Calculated properties

We ran TASK on MnRuIr$_{4}$ (#10) and found that its magnetic moment is 0.44 μB/atom.
We ran HSE06 on triiron nitride (Fe$_{3}$N) (#182) (AFM ↑↓↑↓) and found that its magnetic moment is 0.00 μB/atom. Experimentally, Fe3N (P6322) has a saturation moment per atom of 1.5 μB (spontaneous magnetisation).
When iron carbide (Fe$_{3}$C) (#182) ((0001) in-plane biaxial strain of -2.25%) is calculated with MS0, the magnetic moment is 1.58 μB/atom. In the lab, unstrained Fe3C (cementite, Pnma) shows a saturation moment per atom of 1.2 μB (291 K, average per Fe atom at 18 C).
When TiCr$_{2}$Pt$_{9}$ (#123) is calculated with LDA, the magnetic moment is 0.46 μB/atom.